DFT results

When ZrRuSi2 (space group P4/mmm) is calculated with PET-OMat-S (machine-learned potential), the lowest Γ-point phonon frequency excluding acoustic modes (imaginary reported as negative) is -91.23 cm-1.
When Cd4Hg2SeS5 (space group P3m1) ((11-20) plane strained biaxially by +4.5%, remaining dimensions unchanged) is calculated with DFT (PBEsol), the computed band gap is 0.00 eV.
We ran DFT (PBEsol) on CoAl3 (space group Pm-3m) (-2.4% uniaxial strain parallel to [111]) (remark: doubtful) and found that its Fermi-surface average of vF is 5.502 10⁵ m/s.
When alpha-cristobalite SiO2 (space group P41212) (-1.5% uniaxial strain along [001]) is calculated with DFT (PBE) (remark: without LO-TO splitting), the highest phonon wavenumber at q = 0 (without LO–TO splitting) is 1167 cm-1. Experimentally, unstrained SiO2 (P41212) has a highest zone-centre phonon of 1196 cm⁻¹ (powder, infrared spectroscopy).
When WCrSb2Cl2 (space group P-6m2) is calculated with rev-vdW-DF2, the N(E) within ~0.2 eV of EF is 0.884 states/eV per atom, the spin polarization around the Fermi energy is 51.39 % and the largest local magnetic moment (spin contribution) is 3.596 μ_B.
When GaTaSe4 (space group P2/m) is calculated with DFT (PBE) (remark: doubtful: it includes the strain energy of another functional's geometry), the formation enthalpy is -0.55 eV/atom.
We ran r2SCAN meta-GGA on NiAs-type AlP (space group P63/mmc) and found that its volume per atom is 16.0 Å³/atom.
When Ge2Y2Te5 (space group P-3m1) is calculated with rev-vdW-DF2, the crystallographic density Dx is 5.739 g/cm^3, the nearest-neighbor distance averaged over all atoms is 2.991 angstrom, the a is 4.297 angstrom, the lattice parameter c is 17.39 angstrom and the ⟨dNN⟩ (Y site, 6-fold coordination) is 3.087 angstrom.